According to r²SCAN, NaRhGe (P4/nmm) has a volume of 19.5 Å³/atom. In experiments on Ba5Sb4 (Gd5Si4 type, Pnma), the density is 5.37 g/cm³ (X-ray density, X-ray diffraction). According to r2SCAN+rVV10, Ba5Sb4 (Cmce, no. 64) has a density of 5.32 g/cm³, an energy above competing phases of -38 meV/atom and a cohesive energy of 3.79 eV/atom. According to r2SCAN+U, CrSbF8 (C2/m, no. 12) has a theoretical least direct gap of 3.50 eV. According to r²SCAN, Ba2CuF6 (Cmce, no. 64) has an energy of formation of -3.43 eV/atom. According to r²SCAN, YTiGe (P4/nmm, no. 129) (non-spin-polarized) has an energy of formation of -0.78 eV/atom. According to r²SCAN, NaSrCuC4 (R3m, no. 160) has an electronic permittivity by r2SCAN of 3.42. According to r2SCAN+U, MnCrO(PO4) (C2/c, no. 15) has a largest atomic moment of 4.19 μB, a magnetisation of 0.26 T and a lead of parallel spins over the best other order of -87.2 meV per magnetic atom. According to r²SCAN, Li7P5 (I-42m) has an energy of formation of -0.65 eV/atom. At the r²SCAN level, CsMgCuC4 (I-4m2, no. 119) shows a net moment of 0.00 μB/atom. According to r2SCAN+rVV10, Rb4RaPu3O12 (Cm, no. 8) has a net moment of 0.00 μB/atom. At the r²SCAN level, ScMn2B2 (I4/mmm, no. 139) shows a largest atomic moment of 2.44 μB, a magnetisation of 0.00 T, a size of the spin polarisation at Fermi level of 0.0 % and a lead of parallel spins over the best other order of -184 meV per magnetic atom. According to r²SCAN, Li3LaCrN3 (P-31m, no. 162) has an energy of formation of -0.86 eV/atom. According to r2SCAN+rVV10, Na4Ti11O24 (P2_1/m, no. 11) has a density of 3.38 g/cm³, an energy above competing phases of 41 meV/atom and a cohesive energy of 6.41 eV/atom. At the r2SCANh level, Zn2SiS4 (I-42m, no. 121) shows an energy of formation of -0.92 eV/atom. According to r²SCAN, LiCaN (F-43m, no. 216) has a density of 2.42 g/cm³, an energy above competing phases of 40 meV/atom and a cohesive energy of 3.55 eV/atom. At the GGA-PBE level, Cs2BaEuBr6 (P21/c) shows a net moment of 0.70 μB/atom. At the GGA-PBE level, LaO2 (Fm-3m) shows a theoretical band gap of 0.00 eV. According to r²SCAN, Fe5PdN4 (P-4m2, no. 115) has a density of 6.39 g/cm³, a cohesive energy of 4.72 eV/atom and a states at Fermi level of 0.434 per eV per atom. At the r²SCAN level, Zr5CAs3 (P6_3/mcm, no. 193) shows a net moment of 0.00 μB/atom. At the r2SCAN+rVV10 level, PbThF6 (Pmma) shows an energy of formation of -3.78 eV/atom. According to PET-MAD, by classical dynamics at 300 K, ScPt2Ga (Cmcm) (temperature: 1200) has a linear thermal expansion at 300 K in dynamics under a universal potential of 12.1 10⁻⁶/K. According to r²SCAN, BaAuIn3 (I4mm, no. 107) has a net moment of 0.00 μB/atom. As measured, EuNbO4 (C2/c) has an optical gap of 4.73 eV (from a fit that allows for excitons, at an unstated temperature, by diffuse reflectance, on a powder). According to HSE, monoclinic europium orthoniobate has a theoretical least direct gap of 3.33 eV and a density of 6.72 g/cm³. According to a learned potential, which relaxed it where DFT didn't, Ba3Mn2Fe2O8 (P1, no. 1) has a volume, as a learned potential alone relaxes it of 17.21 Å³ per atom, a formation energy, as a learned potential alone relaxes it of -2.290 eV per atom and an energy above rivals, as a learned potential alone relaxes it of 71 meV per atom. According to HSEsol, Ra2HgSe2 (P4/nmm, no. 129) has a theoretical least direct gap of 1.82 eV, a density of 7.52 g/cm³ and an energy above competing phases of 84 meV/atom. In experiments on Nd2O3 (P-3m1), the band gap is 4.4 eV. At the HSE level, neodymium oxide (Nd2O3) (Cmc2_1, no. 36) (remark: 4f levels left out) shows a theoretical band gap of 4.37 eV. According to r2SCANh, SrSiP2 (I-42d, no. 122) has a theoretical least direct gap of 2.00 eV, a density of 3.21 g/cm³ and an energy above competing phases of 17 meV/atom. According to r²SCAN, ReTcB4 (Pmmn, no. 59) has a net moment of 0.00 μB/atom. According to r²SCAN, RbMn2I3Br2 (C2) has a largest altermagnetic splitting of 0.14 eV, a mean altermagnetic splitting of 0.026 eV and a lead of the best altermagnetic order over the best other of 0.1 meV per magnetic atom. According to r2SCAN+rVV10, cubic cesium zirconium iodide has a volume of 43.4 Å³/atom. At the r2SCAN+rVV10 level, BaSiP2 (C2/c, no. 15) shows a density of 3.59 g/cm³ and a cohesive energy of 4.28 eV/atom. At the r²SCAN level, Li15Sn2Si (P6/mmm, no. 191) shows a net moment of 0.14 μB/atom.